r²SCAN+rVV10 predicts that AcPuSe2 in R-3m has a total magnetic moment per atom of 1.45 μ_B/atom.
r²SCAN+U gives MnTiO3 in R3c a G of 75.6 GPa, a modulus of elasticity of 198 GPa, a Poisson coefficient of 0.31, a crystallographic density D_x of 4.65 g/cm^3, a K of 169 GPa and an elastic anisotropy index Aᵁ of 0.36. As measured, it has a density of 4.68 g/cm³ (LiNbO3 structure (MnTiO3-II)) and a bulk modulus of 158 GPa (LiNbO3 structure (MnTiO3 II), isothermal).
r²SCAN shifted to the HSE06 gap gives PbCdF6 in R-3 an ordinary refractive index at 589 nm of 1.59 and a refractive index along the c axis at 589 nm of 1.60.
r²SCAN+U+rVV10 predicts that KAg2VBr6 in P1 has an E_form of -0.94 eV per atom.
r²SCAN+rVV10 predicts that C22H13BrO3 in P-1 has an average Bader charge of C of 0.12 e, an average Bader charge of H of 0.07 e, an average Bader charge of O of -1.18 e and an average Bader charge of Br of -0.04 e.
r2SCAN predicts that VRh5Ga4 in Cmmm has a V 3d orbital occupancy per atom of 3.7, a centre of gravity of the occupied V 3d states with respect to the Fermi energy of -2.16 eV, a Rh 4d orbital occupancy per atom of 8.4, a centre of gravity of the occupied Rh 4d states with respect to the Fermi energy of -3.15 eV, a Ga 4s orbital occupancy per atom of 1.0 and a centre of gravity of the occupied Ga 4s states with respect to the Fermi energy of -8.20 eV.
r²SCAN+U gives K5Ti2F12 in P1 an E_form of -3.40 eV per atom.
r²SCAN+rVV10 gives La6Sb3AsS2 in C2/m a centre of gravity of the occupied S 3p states with respect to the Fermi energy of -4.38 eV.
r2SCAN predicts that Ti2WRu in P4/mmm has a principal component of the electric field gradient at the titanium site of 0.07 ×10²¹ V/m², an EFG asymmetry parameter η at the Ti site of 0.00, an absolute value of eQV_zz/h at the titanium nucleus of 0.424 MHz, a highest nuclear quadrupole resonance frequency of titanium of 0.091 MHz, a principal component of the electric field gradient at the tungsten site of 12.7 ×10²¹ V/m² and an EFG asymmetry parameter η at the W site of 0.00.
r2SCAN gives Zr2ZnAl3 in R-3m a resistivity–mean free path product along the worst axis of 26.7 ×10⁻¹⁶ Ω m².
r2SCAN gives Fe2NiPd in I4/mmm a mean Fe Bader volume of 11.0 Å³, a mean Ni Bader volume of 11.9 Å³ and a mean Pd Bader volume of 16.0 Å³.
r²SCAN+rVV10 gives C10H16N4O2 in P-1 an energy above the hull (EAH) of 167 meV atom⁻¹, an atomization energy per atom of 4.57 eV per atom and a crystallographic density D_x of 1.46 g/cm^3.
r2SCAN gives LaCo2GaN in Cmcm a total magnetic moment per atom of 0.00 μ_B/atom.
r2SCAN predicts that Sr2MgPt3Ga4 in P-4m2 has a DOS(E_F) (with SOC) of 0.54 per eV per atom.
HSE06 predicts that LaSbSe in Imm2 has a calculated band gap with SOC of 0.00 eV.
r2SCAN gives Ca2LaSbN in P4/mmm a mean Ca Bader volume of 14.6 Å³, a mean La Bader volume of 23.9 Å³, a mean Sb Bader volume of 49.3 Å³ and a mean N Bader volume of 18.1 Å³.
r2SCAN gives YTa3O9 in P21/m an effective mass of electrons of 1.10 mₑ.
r²SCAN+rVV10 gives antimony trifluoride in P4/nmm a principal component of the electric field gradient at the antimony site of -39.4 ×10²¹ V/m², an EFG asymmetry parameter η at the Sb site of 0.00, an absolute value of eQV_zz/h at the antimony nucleus of 517 MHz and a highest nuclear quadrupole resonance frequency of antimony of 155 MHz. Measurements on SbF3 (Ama2) find a field gradient asymmetry of 0.052 (for Sb, at 298 K, by nuclear quadrupole resonance) and a quadrupole coupling of 527.1 MHz (for Sb, for ¹²¹Sb, at 298 K, by nuclear quadrupole resonance).
r²SCAN shifted to the HSE06 gap gives CdVSbO6 in P-31c an ordinary refractive index at 589 nm of 2.51 and a refractive index along the c axis at 589 nm of 2.35.
r2SCAN predicts that D024 TiPt3 in P63/mmc has a mean Ti Bader volume of 8.8 Å³ and a mean Pt Bader volume of 17.2 Å³.
r²SCAN+U gives CaLa2VO6 in R-3 an E_form of -3.35 eV per atom.
r2SCAN predicts that HfVMn in Amm2 has a DOS(E_F) (with SOC) of 0.92 per eV per atom and a SOC-corrected cohesive energy of 4.76 eV per atom.
r2SCAN predicts that Ti4FeRu in Amm2 has a ħω_p of 3.10 eV, an rms electron group velocity at E_F of 2.78 ×10⁵ m/s, a resistivity–mean free path product (ρλ) of 15.7 ×10⁻¹⁶ Ω m², a smallest intraband plasma frequency of 2.04 eV, an ω_p,max of 3.95 eV and a ρ × λ (best axis) of 9.65 ×10⁻¹⁶ Ω m².
r2SCAN predicts that NaLiAs2S4 in P1 has a cell volume per atom of 21.9 Å³/atom.